r2SCAN meta-GGA gives intermetallic Mg₂Co₂In (No. 71) a largest local spin moment inside an integration sphere of 1.49 Bohr magnetons.
r2SCAN meta-GGA predicts that intermetallic Fe₃Rh₄Ir (No. 51) has a largest local spin moment inside an integration sphere of 3.32 Bohr magnetons and an energy of the most stable non-altermagnetic spin configuration with respect to the most stable altermagnetic one of -38 meV per magnetic atom.
r2SCAN+U gives bismuth copper fluoride (BiCuF₆) (No. 148) a largest local spin moment inside an integration sphere of 1.19 Bohr magnetons.
r2SCAN meta-GGA gives intermetallic WFeRuZn (No. 216) a largest local spin moment inside an integration sphere of 2.32 Bohr magnetons.
r2SCAN meta-GGA predicts that intermetallic SrMnSn (No. 129) has a largest local spin moment inside an integration sphere of 4.23 Bohr magnetons.
r2SCAN meta-GGA gives Cr2NiRh (P4/mmm) a largest local spin moment inside an integration sphere of 2.71 Bohr magnetons, a mean spin-splitting energy over the uppermost 1 eV of the occupied bands of 0.132 eV, an average spin splitting in the lowest 1 eV of unoccupied states of 0.13 eV, a largest transport spin polarization of 16 % and an energy of the most stable non-altermagnetic spin configuration with respect to the most stable altermagnetic one of 165 meV per magnetic atom.
r2SCAN+U predicts that bismuth iron tantalum oxide (BiFeTaO₆) (No. 102) has a largest local spin moment inside an integration sphere of 4.02 Bohr magnetons and an energy of the most stable non-altermagnetic spin configuration with respect to the most stable altermagnetic one of -8.1 meV per magnetic atom.
r2SCAN meta-GGA gives intermetallic MnRhIr₂ (No. 123) a largest local spin moment inside an integration sphere of 3.51 Bohr magnetons.
r2SCAN+rVV10 predicts that CrPSe₄ (No. 2) has a largest local spin moment inside an integration sphere of 2.95 Bohr magnetons.
r2SCAN meta-GGA gives zirconium iron silicide (ZrFe₃Si₂) (No. 12) a largest local spin moment inside an integration sphere of 2.57 Bohr magnetons.
r2SCAN+U gives zinc nickel scandium oxide (ZnNiScO₄) (No. 15) a largest local spin moment inside an integration sphere of 1.04 Bohr magnetons, a mean spin-splitting energy over the uppermost 1 eV of the occupied bands of 0.033 eV, an average spin splitting in the lowest 1 eV of unoccupied states of 0.044 eV and an energy of the most stable non-altermagnetic spin configuration with respect to the most stable altermagnetic one of 0.3 meV per magnetic atom.
r2SCAN+rVV10 gives potassium calcium protactinium selenide (K₂CaPaSe₄) (No. 10) a largest local spin moment inside an integration sphere of 0.98 Bohr magnetons.
r2SCAN meta-GGA predicts that calcium manganese platinum germanide (CaMnPtGe₂) (No. 119) has a largest local spin moment inside an integration sphere of 3.68 Bohr magnetons.
r2SCAN+U gives copper(II) hexafluorotitanate (No. 2) a largest local spin moment inside an integration sphere of 0.83 Bohr magnetons.
r2SCAN+rVV10 predicts that Rb3NaPu2Se6 (C2/m) has a largest local spin moment inside an integration sphere of 4.19 Bohr magnetons.
r2SCAN+U gives Ca2NiWO6 (P21/c) a largest local spin moment inside an integration sphere of 1.71 Bohr magnetons and an energy of the most stable non-altermagnetic spin configuration with respect to the most stable altermagnetic one of -8.9 meV per magnetic atom. When Ca2NiWO6 (P21/c) is measured, the ordered moment is 1.94 μB (for Ni, at 10 K, by neutron diffraction, on a powder).
r2SCAN+U gives MnFe₂Ti₃(PO₄)₆ (No. 1) a largest local spin moment inside an integration sphere of 4.13 Bohr magnetons.
r2SCAN meta-GGA predicts that intermetallic La₃CoRu (No. 11) has a largest local spin moment inside an integration sphere of 1.15 Bohr magnetons.
r2SCAN meta-GGA predicts that NaF2 (Immm) has a largest local spin moment inside an integration sphere of 0.43 Bohr magnetons.
r2SCAN meta-GGA gives lanthanum iron silicide (La₃Fe₂Si₇) (No. 65) a largest local spin moment inside an integration sphere of 1.56 Bohr magnetons.
r2SCAN meta-GGA predicts that intermetallic UPdIn (No. 189) has a largest local spin moment inside an integration sphere of 2.52 Bohr magnetons. Experimentally, it has an ordered moment of 1.5 μB (ZrNiAl type, single crystal, for U, square-up +-++- structure below 8.5 K, neutron diffraction).
r2SCAN meta-GGA predicts that AuGeTeO₆ (No. 15) has a largest local spin moment inside an integration sphere of 0.49 Bohr magnetons and an energy of the most stable non-altermagnetic spin configuration with respect to the most stable altermagnetic one of -3.3 meV per magnetic atom.
r2SCAN meta-GGA predicts that intermetallic MnCoSn (No. 59) has a largest local spin moment inside an integration sphere of 3.67 Bohr magnetons and an energy of the most stable non-altermagnetic spin configuration with respect to the most stable altermagnetic one of -100 meV per magnetic atom.
r2SCAN meta-GGA gives chromium manganese silicide (Cr₂MnSi) (No. 71) a largest local spin moment inside an integration sphere of 1.53 Bohr magnetons.